DFT results

rVV10 predicts that H2Se3TeY2 (space group Pm, #6) has an average volume per atom of 25.8 A^3/atom. LDA gives In4P3Sb (space group P-43m, #215) an average volume per atom of 26.7 A^3/atom. BLYP predicts that Cu2MgSeSiTe3 (space group Cm, #8) (+0.75% isotropic strain within the (001) plane) has an average volume per atom of 28.9 A^3/atom. MACE-MPA-0+D3(BJ) (machine-learned potential) gives CaZrO3 (space group R-3c) an average volume per atom of 13.4 A^3/atom. In experiments on CaZrO3 (Pm-3m), the volume is 12.99 Å³/atom (diffraction). PBEsol gives Fr2Ga2P2O (space group C2/m) an average volume per atom of 25.1 A^3/atom. PBEsol predicts that α-SnS (space group Pnma) (at 4 GPa) has an average volume per atom of 21.6 A^3/atom. Experiment gives SnS (Pnma) at ambient pressure a volume of 24.19 Å³/atom (diffraction). PET-OMat-S (machine-learned potential) gives Ag2GeSiSr (space group I4mm, #107) an average volume per atom of 21.3 A^3/atom. HSE06 gives AlAu2Mg (space group P4/mmm, #123) an average volume per atom of 16.7 A^3/atom. HSE06 predicts that AlAsGa3N3 (space group Cm, #8) has an average volume per atom of 13.6 A^3/atom. EAM (force field) predicts that AuCu3 (space group P63/mmc, #194) has an average volume per atom of 13.2 A^3/atom. As measured, AuCu3 (Pm-3m) has a volume of 13.08 Å³/atom (diffraction). PBEsol gives InAl4PAs4 (space group R3m) (+1.5% uniaxial strain along [0001]) an average volume per atom of 23.5 A^3/atom. PBEsol gives Ga3NPBi (space group P1) an average volume per atom of 19.5 A^3/atom. optB88-vdW predicts that Ge2W (space group I4/mmm, #139) (+1.5% axial strain in the [100] direction) has an average volume per atom of 15.7 A^3/atom. CHGNet 0.3.0+D3(BJ) (machine-learned potential) gives chalcopyrite CuGaSe2 (+0.8% axial strain in the [100] direction) an average volume per atom of 21.6 A^3/atom. In the lab, unstrained CuGaSe2 (I-42d) shows a volume of 21.76 Å³/atom (293 K, diffraction). MACE-MPA-0 (machine-learned potential) predicts that AgAlSe2 (space group P3m1, #156) (+0.5% axial strain in the [1-100] direction) has an average volume per atom of 22.1 A^3/atom. Experimentally, unstrained AgAlSe2 (I-42d) has a volume of 23.83 Å³/atom (diffraction). SevenNet-l3i5 (machine-learned potential) predicts that Hf2Zr4Ni3Ru3 (space group I4/mmm) has an average volume per atom of 17.1 A^3/atom. MACE-MPA-0 (machine-learned potential) gives B2FeRe (space group Amm2, #38) an average volume per atom of 9.1 A^3/atom. HSE06 gives ZrGaAl2 (space group I4/mmm) (at 15 GPa) an average volume per atom of 15.7 A^3/atom. PET-OMAD-S (machine-learned potential) gives Ge2SSe3 (space group Fmm2, #42) an average volume per atom of 20.7 A^3/atom. LDA gives wurtzite AlAs (space group P63mc, #186) (under 3 GPa) an average volume per atom of 21.6 A^3/atom. Experiment gives AlAs (F-43m) at ambient pressure a volume of 22.67 Å³/atom (diffraction). MEAM (force field) gives FeNi4 (space group I4/m, #87) an average volume per atom of 11.2 A^3/atom. r2SCAN+rVV10 gives HfZr2S3Se3 (space group P3m1) an average volume per atom of 24.1 A^3/atom. optB88-vdW predicts that AgBaGa3 (space group I4mm, #107) has an average volume per atom of 24.0 A^3/atom. PBEsol gives Ag2Ta3 (space group Fmmm, #69) an average volume per atom of 17.2 A^3/atom. TM predicts that SnSTe (space group F-43m) has an average volume per atom of 27.9 A^3/atom. PET-OMAD-S (machine-learned potential) gives Cu2Sn (space group P-3m1, #164) (remark: doubtful) an average volume per atom of 15.4 A^3/atom. LDA gives Hg2Li2PSb (space group R3m, #160) (-1.5% axial strain in the [1-100] direction) an average volume per atom of 20.7 A^3/atom. PET-OMAD-S (machine-learned potential) gives zeta′-Au5Sn (under 10 GPa) an average volume per atom of 16.8 A^3/atom. In the lab, Au5Sn (R32) at ambient pressure shows a volume of 17.88 Å³/atom (diffraction). r2SCAN gives ZnZrTa (space group Cmme) (remark: doubtful) an average volume per atom of 18.3 A^3/atom. r2SCAN gives P2SnZn (space group P-4m2, #115) an average volume per atom of 22.6 A^3/atom. r2SCAN gives SnCu (space group R-3m) an average volume per atom of 18.6 A^3/atom. As measured, SnCu (P63/mmc) has a volume of 19.33 Å³/atom (diffraction). r2SCAN predicts that Li2AlCoO4 (space group P2/m) has an average volume per atom of 8.0 A^3/atom.